DFT results

Task: estimate the DFT-PBEsol result for LaVO4 [P2_1/c].
Answer: lattice constant a 6.661 Å, lattice constant b 7.245 Å, lattice constant c 8.323 Å and β of the conventional cell 125.5 °
In experiments on it, b = 7.281, c = 6.722 Å (monoclinic (monazite type), powder, P21/n setting, XRD reference data, on the paper's own axes).

Task: estimate the DFT-r2SCAN result for a manganese-for-chromium substitution (Mn(Cr)) (9-fold site) in Cr2As [P4/nmm] (1 out of 16) (remark: doubtful).
Answer: lattice constant a 3.838 Å, lattice constant c 6.334 Å, mean distance from the doped site to its 9 nearest neighbours 2.734 Å and change in volume per atom 0.470 %

Task: estimate the DFT-PBEsol result for a cobalt-for-iron substitution (Co(Fe)) in FeGa3 [P4_2/mnm] (1 out of 8).
Answer: lattice constant a 6.173 Å, lattice constant c 6.455 Å, mean distance from the doped site to its 9 nearest neighbours 2.445 Å and change in volume per atom -0.180 %

Task: estimate the DFT-r2SCAN result for a mercury-for-zinc substitution (Hg(Zn)) in VMnRuZn [F-43m] (1 out of 8) (remark: doubtful).
Answer: lattice constant a 6.017 Å, mean distance from the doped site to its 8 nearest neighbours 2.705 Å and change in volume per atom 2.049 %

Q: What does DFT-r2SCAN give for W6PtNi [P4/mmm]?
A: The lattice constant a is 3.934 Å and the lattice constant c is 7.796 Å.

Q: What does DFT-PBEsol give for a lithium-for-iron substitution (Li(Fe)) in Fe2B [I4/mcm] (1 out of 16)?
A: The lattice constant a is 4.977 Å, the lattice constant c is 4.141 Å, the mean distance from the doped site to its 15 nearest neighbours is 2.450 Å and the change in volume per atom is -0.635 %.

Task: estimate the DFT-r2SCAN result for ScHfZn2 [P4/mmm].
Answer: lattice constant a 3.273 Å, lattice constant c 6.721 Å, density 8.168 g/cm³, mean distance to the nearest neighbour 2.860 Å and shortest distance between two atoms 2.860 Å

Task: estimate the DFT-r2SCAN result for a lead-for-tin substitution (Pb(Sn)) (site 5 of 7) in Ni6Sn7Bi [Pm] (1 out of 14).
Answer: lattice constant a 5.244 Å, lattice constant b 4.089 Å, lattice constant c 12.12 Å, mean distance from the doped site to its 5 nearest neighbours 2.733 Å and change in volume per atom 0.816 %